Crystal, Space group, Case, Functional, Remark, Result, experimental value
Mo3Te8Ti, Pm, -, rSCAN, -, electronic density of states near the Fermi level (within about 0.4 eV) 0.447 states/eV per atom, -
ferroelectric LiNbO3, -, -, PBE, -, cell parameter a 5.190 Å; length of lattice vector c 14.02 Å; ρ 4.506 g/cm^3; average nearest-neighbor distance ⟨dNN⟩ 1.924 Å; smallest interatomic separation 1.884 Å, "a = 5.148, c = 13.863 Å (single crystal, congruent composition), density 4.7 g/cm³ (point group 3m, single crystal)"
rock-salt SrS, Fm-3m, "(110) surface, 8.5 Å film", revPBE+D3(BJ), -, ionization potential (IP) 4.02 eV, -
Al3PAs2, I-4m2, "(100) surface, 9.9 Å film", RPBE, -, electron affinity χ 4.37 eV, -
TaAl12, -, "(001) film, about 8 Å thick", PBE, -, cell parameter a 7.669 Å; unit-cell parameter b 7.669 Å; average nearest-neighbor distance ⟨dNN⟩ 2.722 Å; thickness between the outermost atoms 6.439 Å, -
Hf2N6TaZr3, P3m1, -, AM05, doubtful: it includes the strain energy of another functional's geometry, formation enthalpy -1.90 eV/atom, -
zinc-blende InAs, F-43m, "Pb substituting for In, 1 in 16", r2SCAN+rVV10, doubtful: it includes the strain energy of another functional's geometry, substitutional energy 1.42 eV, -
AlLiO2, P4_12_12, "neutral missing lithium atom (V_{Li}), calculated in a cell of 32 atoms", PBEsol, -, "avg. 1NN radial relaxation around the defect (+ outward, − inward) 0.130 Å; largest displacement magnitude among host-lattice atoms 0.151 Å", -
CHf, P6_3mc, -, PBE, -, cell parameter a 3.666 Å; length of lattice vector c 10.81 Å, -
Fe2C, Pnnm, "(001) surface, 4.2 Å film", PBE, -, electronic density of states near the Fermi level (within about 0.2 eV) 0.888 states/eV per atom; electron spin polarization in an energy window around EF -67.58 %; largest single-site spin moment (m_max) 2.305 μ_B, -
B2 MgY, Pm-3m, "(110) surface, 10.8 Å film", LDA, -, calculated Eg 0.00 eV, -
AsIn3P2, P3m1, "neutral missing arsenic atom (V_{As}), supercell size: 24 atoms, reference: pure elements", PBEsol+D3, doubtful: it includes the strain energy of another functional's geometry, E_f 2.42 eV, -
MoO2(001) surface, Fd-3m, film 6.1 angstroms in thickness, PBEsol, -, electronic density of states near the Fermi level (within about 0.2 eV) 0.354 states/eV per atom, -
GaInN2, R-3m, -, PBE+D3, -, calculated Eg 0.42 eV, "In0.5Ga0.5N (alloy, wurtzite, P63mc): band gap 1.75 eV (film, 295 K, optical absorption)"
InCu3O2, R-3m, -, MACE-MPA-0 (machine-learned potential), doubtful: it relaxed to a cell whose proportions differ from the given one's by over 8%, frequency of the lowest Γ-point optical mode (negative values denote imaginary frequencies) 37.51 1/cm, -
MnNiS2(10-10) surface, R-3m, film 3.8 angstroms in thickness, LDA, -, magnetic moment per atom 0.33 Bohr magnetons per atom, -
Ba3NbO9SrTa, P3m1, -, MACE-MPA-0+D3(BJ) (machine-learned potential), -, maximum zone-centre phonon frequency ω_max of the modelled cell 814.3 1/cm; energy relative to the composition-weighted average of Ba3SrNb2O9 and Ba3SrTa2O9 in their P-3m1 forms -1.130 meV atom⁻¹, -
CGe2Si4, Cm, "silicon-site magnesium (Mg_{Si}) (site 1 of 8), substituted fraction x = 1/16", LDA, doubtful, substitutional energy 1.56 eV, -
MoS4Se2W2, -, ultrathin sheet, r2SCAN, -, electron affinity χ 4.02 eV, -
AsCd2Cl, R3m, -, PET-MAD-S 1.6 (machine-learned potential), -, formation enthalpy -0.53 eV/atom, -
GeSi2, Cm, "neutral missing germanium atom (V_{Ge}) (site 1 of 4), 36-atom cell, Ge-rich growth conditions", PBEsol, doubtful: it includes the strain energy of another functional's geometry, E_f 3.21 eV, -
Ga3Al2P5, Cm, "Ge substituting for P (site 4 of 5), 1 in 15", PBE+D3(BJ), doubtful: it includes the strain energy of another functional's geometry, substitutional energy 2.26 eV, -
Nb2CrMnP2, Pmn21, -, PBEsol, -, cell volume per atom 13.0 A^3/atom, -
BaO6PbZr2, Amm2, "neutral interstitial lead (Pb_{i}), supercell size: 30 atoms, reference: pure elements", r2SCAN, doubtful: it includes the strain energy of another functional's geometry, E_f 6.04 eV, -